Simulation summary

CaV2O6 (C2/m); DFT-PBE; average volume per atom: 15.6 Å3/atom
rhombohedral PbSSnTe (R3m); DFT (LDA); average volume per atom: 27.3 Å3/atom
rhombohedral CdSeTeZn (R3m); Stillinger-Weber (force field); average volume per atom: 28.1 Å3/atom
Ba3SrCa2Mo2O12 (P-4m2); PET-OMAD-S (machine-learned potential); average volume per atom: 14.4 Å3/atom
antifluorite lithium sulphide (Fm3̄m); PET-OMat-S+D3(BJ) (machine-learned potential); average volume per atom: 14.3 Å3/atom; vs measured: volume 15.62 Å³/atom (diffraction)
cubic cadmium telluride; DFT-PBE; average volume per atom: 36.2 Å3/atom; vs measured: volume 34.01 Å³/atom (diffraction)
monoclinic CSi₆Sn₅ (Cm); DFT-PBE; average volume per atom: 22.3 Å3/atom
tetragonal CuIn₄Pd (I422); PET-OMat-S (machine-learned potential); average volume per atom: 20.6 Å3/atom
rhombohedral As₄Bi₃Ga₄In₄Sb (R3m); r2SCAN+D3(BJ)-ATM; average volume per atom: 29.4 Å3/atom
tetragonal tantalum mononitride (TaN) (I4₁md); DFT-PBEsol; average volume per atom: 10.7 Å3/atom; vs measured: TaN (P6/mmm): volume 11.28 Å³/atom (diffraction)
rhombohedral CaN₂ScTl (R3m); DFT-PBEsol; average volume per atom: 15.5 Å3/atom
orthorhombic AlAsInSb (Pmm2); DFT-PBE; average volume per atom: 29.6 Å3/atom